Computed values

| formula | symmetry | system | experiment | theory | remark | result |
|---|---|---|---|---|---|---|
| Rb2SrCaAs2 | P-4m2 | neutral vacancy on the Ca sublattice (VCa), 24-atom cell, chemical potentials of the pure elements | - | r2SCAN+rVV10 | - | formation energy 3.96 eV |
| Cs2NaFeH6 | P-3m1 | (11-20) surface, 6.2 Å thin film | - | HSEsol | - | net magnetic moment 0.10 μB/atom |
| Zr2Cu2Ga3 | P21/m | neutral vacancy on the Ga sublattice (VGa) (3-fold site), 28-atom cell, chemical potentials of the pure elements | - | GGA-PBEsol | - | formation energy 2.15 eV |
| orthorhombic CuGeO3 | Pmma | - | band gap = 3.5 eV (orthorhombic chain germanate, optical absorption) | HSE12s | not the ground state | theoretical widest gap near the Fermi level 3.901 eV; theoretical gap between filled and empty levels 3.901 eV; largest spin moment on one atom 0.830 μB |
| Ba3CaCo2Na2N2 | Fmmm | - | - | GGA-PBEsol | - | transverse speed of sound in a polycrystal 2.346 km/s; elastic Debye temperature 273.8 K |
| BaCa3Pd | I4mm | substitutional Co impurity at the Pd site (CoPd), 1-in-5 replacement | - | optPBE-vdW | doubtful: it includes the strain energy of another functional's geometry | substitution energy 2.01 eV |
| Zr2SnSiTe2 | P-4m2 | substitutional Ta impurity at the Zr site (TaZr), 1-in-8 replacement | - | HSE06 hybrid DFT | doubtful: it includes the strain energy of another functional's geometry | substitution energy 2.38 eV |
| CoPt3 | I4/mmm | - | CoPt3 (Cu3Au type, Pm-3m): ordered moment = 1.64 μB (for Co, atomically ordered) | HSE06 hybrid DFT | - | density of states within about 0.2 eV of the Fermi level 0.673 states/eV per atom; spin polarisation near the Fermi level -47.53 %; largest spin moment on one atom 2.425 μB |
| InGaAsP | P1 | - | - | GGA-PBEsol | - | transverse speed of sound in a polycrystal 2.335 km/s; elastic Debye temperature 265.5 K |
| LiScNiSi | F-43m | neutral vacancy on the Ni sublattice (VNi), 32-atom cell, chemical potentials of the pure elements | - | PET-OMat-S (machine-learned potential) | - | formation energy 1.94 eV |
| Mn2Fe2Co3Ni9 | Pmm2 | - | - | r2SCAN+rVV10 | - | formation energy -0.14 eV/atom |
| AgHgSI | P212121 | (010) surface, 3.8 Å thin film | - | HSEsol | - | electron affinity 3.31 eV |
| CoNiSi2 | Pmc21 | (010) surface, 5.8 Å thin film | - | r2SCAN meta-GGA | - | mean distance to the nearest neighbour 2.207 Å; distance between the film's outermost nuclei 4.784 Å; shortest distance between two atoms 2.179 Å |
| WAl12 | Im-3 | substitutional Sr impurity at the W site (SrW), 1-in-4 replacement | - | HSE06 hybrid DFT | - | substitution energy 4.78 eV |
| KInSe | Cmcm | - | - | TASK | doubtful | mean electron effective mass 0.12 m_e |
| MgMnBi2S4Cl2 | C2/m | neutral native Cl interstitial (Cl(i)), 30-site supercell | - | GGA-PBEsol | not the ground state | net spin moment of the cell 14 μB; largest spin moment on one atom 4.151 μB |